{"formula": "TlCrS2", "sg": "R3m", "experiment": "TlCrS2 (phase not stated): saturation moment per atom 0.497 μB (powder, 3 K)", "xc": "revPBE", "magnetization M [μB per atom]": 0.71}
{"formula": "Cr1 Li2 O5 Si1", "sg": "Pmn21", "xc": "PBE+U", "magnetization M [μB per atom]": 0.22}
{"formula": "O6 Pb1 Ru2 Sr1", "sg": "Pmma", "case": "Pmma chemical order, 33% hetero-pairs", "xc": "HSE06", "magnetization M [μB per atom]": 0.40}
{"formula": "HfZrRu2O8", "sg": "C222", "xc": "PBEsol", "remark": "not the ground state", "magnetization M [μB per atom]": 0.23}
{"formula": "Ni1 O7 Sr3 V1", "sg": "I4mm", "xc": "r2SCAN", "magnetization M [μB per atom]": 0.08}
{"formula": "Ag2 F7 Ni1 Zn1", "sg": "Imma", "xc": "PBE+U", "magnetization M [μB per atom]": 0.00}
{"formula": "MnVO2S2", "sg": "Pm", "case": "at 8 GPa", "xc": "PBEsol", "magnetization M [μB per atom]": 0.37}
{"formula": "CsCl-type CoFe", "experiment": "saturation moment per atom 2.42 μB (ordered alloy)", "xc": "PBEsol", "magnetization M [μB per atom]": 2.24}
{"formula": "C3 Eu2 Ni5", "sg": "P4/mbm", "xc": "PBE+U", "magnetization M [μB per atom]": 1.39}
{"formula": "perovskite RbMnF3", "sg": "Pm-3m", "xc": "optB86b-vdW", "magnetization M [μB per atom]": 0.00}
{"formula": "As1 Bi1 Mn2", "sg": "P-6m2", "xc": "RPBE", "magnetization M [μB per atom]": 1.73}
{"formula": "Nb1 O8 Ti2 V1", "sg": "Cm", "case": "+2% biaxial strain parallel to (001)", "xc": "PBE+U", "magnetization M [μB per atom]": 0.17}
{"formula": "B4 Fe4 Y1", "sg": "P42/n", "xc": "PBE", "magnetization M [μB per atom]": 0.09}
{"formula": "Sr2LaCo3O7", "sg": "P2", "xc": "PBE+U", "magnetization M [μB per atom]": 0.61}
{"formula": "austenitic Ni2MnGa", "experiment": "saturation moment per atom 1.05 μB", "xc": "PBE", "magnetization M [μB per atom]": 1.02}
{"formula": "Ba1 Fe1 O5 Y2", "sg": "P4/mbm", "xc": "r2SCAN", "magnetization M [μB per atom]": 0.44}
{"formula": "β-MnO2", "sg": "P42/mnm", "xc": "PBEsol", "magnetization M [μB per atom]": 0.00}
{"formula": "Mn3Ni3Sn2", "sg": "Amm2", "experiment": "Ni1.5Mn1.5Sn (alloy, Fm-3m): saturation moment per atom 1 μB (3 K, SQUID M(H) extrapolated from 7 T to zero field)", "xc": "vdW-DF-C09", "magnetization M [μB per atom]": 0.86}
{"formula": "Co1 Mn1", "sg": "Pm-3m", "xc": "r2SCAN", "magnetization M [μB per atom]": 2.02}
{"formula": "Co4 Fe5 Ni1", "sg": "P4/mmm", "case": "+1% (001) biaxial strain, out-of-plane dimension fixed", "experiment": "unstrained Co4 Fe5 Ni1 (alloy, Im-3m): saturation moment per atom 2.126 μB (300 K, VSM saturation at room temperature)", "xc": "PBEsol", "magnetization M [μB per atom]": 2.13}
{"formula": "Cr1 F3", "sg": "R-3c", "case": "AFM, alternating (0001) planes", "xc": "PBEsol", "magnetization M [μB per atom]": 0.00}
{"formula": "Mn2AsCl", "sg": "P4mm", "case": "+1.2% biaxial strain in the (001) plane", "xc": "LDA", "magnetization M [μB per atom]": 0.00}
{"formula": "Br2 Cu3 O4 Sr2", "sg": "I4/mmm", "case": "[001] axis strained uniaxially by +1%", "xc": "vdW-DF", "magnetization M [μB per atom]": 0.00}
{"formula": "Co1 Ni1 Ru1", "sg": "I4mm", "case": "at the lattice parameters of FeCoNi", "xc": "LDA", "magnetization M [μB per atom]": 0.00}
{"formula": "Co1 Fe2", "sg": "Fmmm", "case": "-1% biaxial strain parallel to (001)", "xc": "PBEsol", "magnetization M [μB per atom]": 2.27}
{"formula": "Se4 V1 W1", "sg": "P-6m2", "xc": "vdW-DF2", "magnetization M [μB per atom]": 0.16}
{"formula": "Al1 As3 Mn2", "sg": "P-6m2", "xc": "PBEsol", "magnetization M [μB per atom]": 0.95}
{"formula": "Cr2As", "sg": "P4/nmm", "case": "-2% biaxial strain in the (001) plane", "xc": "PBE", "magnetization M [μB per atom]": 0.00}
{"formula": "rhombohedral LaFeO3", "sg": "R-3c", "case": "-1.5% biaxial strain parallel to (0001)", "experiment": "unstrained LaFeO3 (orthorhombic perovskite, Pnma): saturation moment per atom 0.0088 μB (single crystal, in a saturating field, weak ferromagnetic moment of canted antiferromagnet, bulk)", "xc": "PBE", "magnetization M [μB per atom]": 0.00}
{"formula": "Ir2 Nb1 O8 Ru1", "sg": "Cmm2", "case": "[001] axis strained uniaxially by +0.8%", "xc": "vdW-DF-cx", "magnetization M [μB per atom]": 0.00}
{"formula": "Au1 Bi1 O6 V2", "sg": "Pmm2", "xc": "PBEsol", "magnetization M [μB per atom]": 0.14}
{"formula": "Sc2Mn2N3Cl3", "sg": "P-6m2", "xc": "PBE+U", "magnetization M [μB per atom]": 0.73}